DFT results

compound & symmetry & system & functional & result & experimental value \\
\hline
CaH4Pt & No. 71 & - & PBEsol & static relative permittivity 16.2 & - \\
MgZnO2 & P4/mmm & -1% uniaxial strain along [110] & evGW0@r2SCAN & theoretical minimum vertical band gap 5.330 eV & MgZnO2 (alloy, P63mc): band gap = 4.5 eV (film) \\
ordered Ba$_{0.5}$Sr$_{0.5}$ & #221 & - & r2SCAN & average DOS within approximately ±0.2 eV of the Fermi level 1.486 states/eV per atom; average v$_F$ 2.569 10⁵ m/s; free-carrier plasma energy averaged over all directions 2.280 eV; ρ$_{0λ}$ averaged over transport directions 32.58 10⁻¹⁶ Ω m² & - \\
LiBSe$_2$ & #122 & 3 GPa & PBEsol & theoretical E$_{gap}$ 1.58 eV & - \\
macedonite (lead titanium oxide) & - & -0.75% uniaxial strain parallel to [110] & SevenNet-l3i5+D3(BJ) (machine-learned potential) & E$_{strain}$ 0.298 meV atom⁻¹; applied uniaxial stress (σ > 0 for tension) -0.903 GPa & - \\
eta-AuSn$_4$ & #68 & - & HSE06 & formation energy per atom 0.00 eV per atom & AuSn4 (η, Aea2): formation enthalpy = -38.7 kJ/mol (273 K) \\
aluminium nitride (AlN) & #225 & - & GW (G₀W₀@HSE06) & theoretical E$_{gap}$ 6.96 eV & AlN (2H, P63mc): band gap = 6.2 eV (direct) \\
AlB$_4$N$_5$ & #82 & biaxially strained by +4.5% in the (001) plane & PET-MAD-S 1.6 (machine-learned potential) & average κ$_L$ at room temperature 99.68 W m-1 K-1; in-plane (⊥ c) lattice thermal conductivity at room temperature 97.95 W m-1 K-1; c-axis lattice thermal conductivity at room temperature 103.2 W m-1 K-1; average lattice thermal conductivity of the isotopically pure crystal at room temperature 106.0 W m-1 K-1 & - \\